Volume: calculated and measured

C12H12Cl2CuN4O10 (P-1): experiment: 11.15 Å³/atom (293 K, diffraction) | calculated: r2SCAN+rVV10 10.31 Å³/atom
silicane (SiH) (P-3m1): experiment: 17.15 Å³/atom (diffraction) | calculated: DFT (r2SCAN) 17.4 Å³/atom
LiSr2InGe2 (Pnma): experiment: 25.23 Å³/atom (293 K, diffraction) | calculated: r2SCAN+rVV10 24.88 Å³/atom; DFT (r2SCAN) 25.26 Å³/atom
Na2SrSn4 (C2/c): experiment: 30.15 Å³/atom (293 K, diffraction) | calculated: DFT (r2SCAN) 30.29 Å³/atom; DFT (PBE) 30.87 Å³/atom
C16H23N3O6 (P1): experiment: 8.83 Å³/atom (120 K, diffraction) | calculated: r2SCAN+rVV10 8.38 Å³/atom
FeRu2(CO)6Cl6·8H2O (P-1): experiment: 13.17 Å³/atom (150 K, diffraction); 13.11 Å³/atom (100 K, diffraction) | calculated: r2SCAN+U+rVV10 12.58 Å³/atom
C7H9ClN4O (P-1): experiment: 9.96 Å³/atom (298 K, diffraction) | calculated: r2SCAN+rVV10 9.23 Å³/atom
Ba2In5As5 (Pnma): experiment: 28.03 Å³/atom (293 K, diffraction) | calculated: r2SCAN+rVV10 28.33 Å³/atom
K6NbTlAs4 (Pnma): experiment: 31.54 Å³/atom (293 K, diffraction) | calculated: r2SCAN+rVV10 30.74 Å³/atom
Na6MnSe4 (P63mc): experiment: 25.35 Å³/atom (diffraction) | calculated: r2SCAN+rVV10 24.37 Å³/atom
antarcticite (CaCl2·6H2O): experiment: 10.11 Å³/atom (diffraction) | calculated: DFT (PBEsol) 9.651 Å³/atom; r2SCAN+rVV10 9.61 Å³/atom; SevenNet-l3i5 (machine-learned potential) 10.38 Å³/atom
C2H2F3NO (P212121): experiment: 11.06 Å³/atom (143 K, diffraction) | calculated: r2SCAN+rVV10 10.12 Å³/atom